Simulation summary

Calculations on LiCm2HO3 [Immm] with r²SCAN yield a volume of 11.3 Å³/atom. With r2SCAN+rVV10, we obtain for CaAcInBr6 [P-31c] a volume of 38.0 Å³/atom. With r²SCAN, we obtain for HfNi14Ga [P4/mmm] a volume of 11.2 Å³/atom. Experiment gives C12H14N2S6 (P-1) a volume of 11.54 Å³/atom (150 K, diffraction). With r2SCAN+rVV10, we obtain for C12H14N2S6 [P-1] a volume of 11.1 Å³/atom. Calculations on Tb3Cu3Sb4 [I-43d] with r²SCAN yield a volume of 21.9 Å³/atom. With r²SCAN, we obtain for CrNi6Rh [P-6m2] a volume of 11.4 Å³/atom. With r2SCAN+rVV10, we obtain for K2SrZrSe4 [P2/m] a volume of 28.9 Å³/atom. Calculations on NaLiRhCl6 [P-31c] with r²SCAN yield a volume of 22.4 Å³/atom. Calculations on LaPtGa2Al [Imm2] with r²SCAN yield a volume of 20.0 Å³/atom. Calculations on RbKSiS3 [C2/m] with r2SCAN+rVV10 yield a volume of 27.7 Å³/atom. With r²SCAN, we obtain for Ca2YCu2 [P4/mbm] a volume of 25.0 Å³/atom. Calculations on CsInSe2 [C2/c] with r2SCAN+rVV10 yield a volume of 35.2 Å³/atom. Calculations on Tl2InGaTe4 [I-42m] with r2SCAN+rVV10 yield a volume of 31.8 Å³/atom. With r²SCAN, we obtain for AgSeF6 [Fm-3m] a volume of 17.8 Å³/atom. With r²SCAN, we obtain for Ti5Co3 [P63/mcm] a volume of 14.0 Å³/atom. Calculations on K2TlF3 [C2/m] with r²SCAN yield a volume of 19.7 Å³/atom. Calculations on Sc12Co5In [Immm] with r²SCAN yield a volume of 19.5 Å³/atom. Calculations on La2EuH8 [Immm] with r²SCAN yield a volume of 11.9 Å³/atom. Calculations on K2Ni2TeO6 [C2/m] with r2SCAN+U yield a volume of 13.6 Å³/atom. With r2SCAN+rVV10, we obtain for RbPa2Br11 [I4/mcm] a volume of 42.8 Å³/atom. Calculations on Zr2Pd9Te [P4/mmm] with r²SCAN yield a volume of 16.3 Å³/atom. With r²SCAN, we obtain for LiIn(SeO4)2 [C2/m] a volume of 12.9 Å³/atom. Calculations on C7H3BaNO4 [C2/c] with r2SCAN+rVV10 yield a volume of 11.3 Å³/atom. Calculations on ZnSb2O3Br2 [P-1] with r2SCAN+rVV10 yield a volume of 21.1 Å³/atom.